crystal & symmetry & case & functional & remark & result & experimental value \\
\hline
V$_2$CN & R$\bar{3}$m & spin polarisation off & r2SCAN meta-GGA & - & volume per atom 8.8 Å³/atom & - \\
SrNb2O6 & P-3c1 & - & r2SCAN meta-GGA & - & net magnetic moment μ 0.00 μ_B/atom & - \\
Rh$_5$MnSc$_2$B$_2$ & P4/mbm & - & r2SCAN meta-GGA & - & D$_{calc}$ 8.53 g/cm3; energy relative to competing phases -64 meV per atom; cohesive energy per atom 5.94 eV atom⁻¹; Fermi-level density of states 0.36 per eV per atom & - \\
SrEuSe2 & R-3m & - & r2SCAN+rVV10 & the magnetic order is undecided & net magnetic moment μ 1.75 μ_B/atom & - \\
Mg(ClO4)2·4H2O & C2/m & - & GW (G0W0 from r2SCAN) & - & calculated bandgap 9.78 eV & - \\
BeAl2O4 & R3m & - & PBE0 & - & volume per atom 8.1 Å³/atom & BeAl2O4 (Pnma): volume = 8.12 Å³/atom (298 K, diffraction) \\
double perovskite BiYBa$_2$O$_6$ & Fm$\bar{3}$m & - & HSE06 hybrid DFT & - & calculated bandgap 3.84 eV & - \\
BaTl$_4$Se$_3$ & I4/mcm & - & HSE06+D3 & - & calculated bandgap 0.56 eV & - \\
Ba2CdAs2 & Ibam & - & r2SCAN+rVV10 & - & net magnetic moment μ 0.00 μ_B/atom & - \\
MgZnS2 & I-42d & - & r2SCAN meta-GGA & - & E$_{form}$ -1.31 eV atom⁻¹ & - \\
gallium(III) iodate (Ga(IO$_3$)$_3$) & P6$_3$ & - & r2SCAN+rVV10 & - & net magnetic moment μ 0.00 μ_B/atom & - \\
NbScI$_7$ & C2/m & - & r2SCAN+rVV10 & - & E$_{form}$ -0.93 eV atom⁻¹ & - \\
HgTl$_2$GeTe$_4$ & I$\bar{4}$2m & - & a fit to the RPA's screening (on r2SCAN's bands) & - & inverse screening length 1.17 Å⁻¹ & - \\
CeP5O14 & P1 & - & r2SCAN meta-GGA & - & volume per atom 13.7 Å³/atom & volume = 13.53 Å³/atom (diffraction) \\
GaNiCs$_2$O$_4$ & I$\bar{4}$ & - & r2SCAN+U & - & E$_{form}$ -1.58 eV atom⁻¹ & - \\
NbRhO$_4$ & I4$_1$md & - & r2SCAN meta-GGA & - & calculated bandgap 1.22 eV & - \\
PtIr$_3$Si$_4$ & Pm & - & r2SCAN meta-GGA & - & D$_{calc}$ 12.72 g/cm3; energy relative to competing phases -38 meV per atom; cohesive energy per atom 6.48 eV atom⁻¹; Fermi-level density of states 0.20 per eV per atom & - \\
orthorhombic thulium chromite & - & - & GGA-PBE & - & B$_0$ 195 GPa & - \\
Co$_2$ClF$_3$ & R$\bar{3}$m & - & r2SCAN+U & - & net magnetic moment μ 1.00 μ_B/atom & - \\
ThTe$_2$Se & P2$_1$/m & - & HSEsol & - & E$_{form}$ -1.26 eV atom⁻¹ & - \\
Ce4AuN4Br3 & Amm2 & - & r2SCAN meta-GGA & - & volume per atom 20.2 Å³/atom & - \\
MgNiO2 & P4/mmm & - & r2SCAN meta-GGA & - & net magnetic moment μ 0.00 μ_B/atom & - \\
IrOsYSi & F$\bar{4}$3m & - & HSE06 hybrid DFT & - & calculated bandgap 0.66 eV & - \\
Y$_2$LuO$_4$F & C2/m & - & HSE06 hybrid DFT & - & calculated minimum direct band gap 5.24 eV; D$_{calc}$ 6.05 g/cm3; energy relative to competing phases 81 meV per atom & - \\